Calculated properties

r2SCAN predicts that orthorhombic NaTaO3 (Pnma) has a calculated minimum direct band gap of 3.23 eV. When NaTaO3 (Pnma) is measured, the band gap is 4.0 eV (perovskite, approximate).
r²SCANh predicts that Ag$_{3}$Al$_{2}$Te$_{4}$I (#8) has a calculated minimum direct band gap of 1.19 eV, a ρ$_{calc}$ of 5.28 g cm⁻³ and an E$_{hull}$ (compound itself excluded from the hull) of 43 meV/atom.
HSE06 predicts that LaBe2H7 (C2/m) has a calculated minimum direct band gap of 3.39 eV.
HSE06 predicts that AlBO$_{3}$ (#12) has a calculated minimum direct band gap of 8.47 eV.
r2SCAN gives Sr$_{3}$CaHfO$_{6}$ (#167) a calculated minimum direct band gap of 4.52 eV.
r2SCAN predicts that AlAsO$_{4}$ (#60) has a calculated minimum direct band gap of 1.61 eV.
r²SCAN+rVV10 gives Zn$_{3}$MnTe$_{4}$ (#215) a calculated minimum direct band gap of 1.74 eV.
HSE06 gives norsethite BaMg(CO$_{3}$)$_{2}$ (#166) a calculated minimum direct band gap of 6.13 eV, a ρ$_{calc}$ of 3.82 g cm⁻³ and an E$_{hull}$ (compound itself excluded from the hull) of 5 meV/atom. In experiments on BaMg(CO3)2 (norsethite, R32), the density is 3.838 g/cm³ (powder, X-ray density).
r²SCAN+U predicts that CaNi3CoO8 (C2/m) has a calculated minimum direct band gap of 0.28 eV.
HSE06 predicts that Li2PS3 (P-31m) has a calculated minimum direct band gap of 3.66 eV. Experimentally, Li2PS3 (trigonal P321) has a band gap of 3.74 eV (powder, diffuse reflectance spectroscopy).
HSE06 predicts that NiTa$_{2}$S$_{5}$ (#63) has a calculated minimum direct band gap of 0.43 eV. Experiment gives it an optical gap of 0.27 eV (for direct transitions, at an unstated temperature, by infrared spectroscopy, on a single crystal).
HSE06 predicts that TlY$_{2}$CoO$_{5}$ (#71) has a calculated minimum direct band gap of 2.33 eV.
r2SCAN predicts that BePdF6 (P1) has a calculated minimum direct band gap of 1.92 eV.
HSE06 gives botallackite (Cu$_{2}$(OH)$_{3}$Cl) a calculated minimum direct band gap of 3.78 eV.
HSE06 predicts that Mo$_{3}$Se$_{4}$S$_{2}$ (#63) has a calculated minimum direct band gap of 1.63 eV.
HSE06 gives KBaBiWO6 (F-43m) a calculated minimum direct band gap of 3.03 eV.
HSE06 predicts that Cs$_{2}$Au$_{3}$As$_{2}$ (#164) has a calculated minimum direct band gap of 2.06 eV.
HSE06 gives half-Heusler ScPdBi (F-43m) a calculated minimum direct band gap of 0.67 eV.
r²SCAN+rVV10 gives HPOF$_{2}$ (#62) a calculated minimum direct band gap of 7.42 eV.
HSE06 gives TaWB$_{2}$O$_{8}$ (#119) a calculated minimum direct band gap of 2.63 eV.
HSE06 gives monoclinic double perovskite Sr$_{2}$CaMoO$_{6}$ a calculated minimum direct band gap of 3.83 eV. When it is measured, the optical gap is 2.7 eV (at room temperature, from the onset of optical absorption).
PBE gives Pb2ScTaO6 (R3) a calculated minimum direct band gap of 3.02 eV.
HSE06 predicts that CsH$_{4}$ (#176) has a calculated minimum direct band gap of 3.48 eV.
HSE06 predicts that PbCO3 (P212121) has a calculated minimum direct band gap of 5.21 eV. As measured, PbCO3 (Pnma) has a band gap of 4.4 eV.
HSE06 predicts that huntite-type YGa3(BO3)4 (R32) has a calculated minimum direct band gap of 7.02 eV, a ρ$_{calc}$ of 4.62 g cm⁻³ and an E$_{hull}$ (compound itself excluded from the hull) of 4 meV/atom.
HSE06 predicts that La2Bi4Te7F4 (R-3m) has a calculated minimum direct band gap of 1.25 eV.
HSE06 predicts that Rb2AgTaSe4 (Fddd) has a calculated minimum direct band gap of 2.96 eV.
HSE06 predicts that LiPbH$_{3}$ (#221) has a calculated minimum direct band gap of 2.63 eV.
r2SCAN gives YMnFeO$_{4}$ (#11) a calculated minimum direct band gap of 0.57 eV.
r²SCAN+U gives Ba$_{7}$Mn$_{2}$O$_{9}$ (#2) a calculated minimum direct band gap of 2.34 eV.
HSE06 predicts that LiBePO$_{4}$ (#82) has a calculated minimum direct band gap of 9.16 eV.
r2SCAN predicts that Tl$_{3}$ReO$_{5}$ (#186) has a calculated minimum direct band gap of 1.92 eV.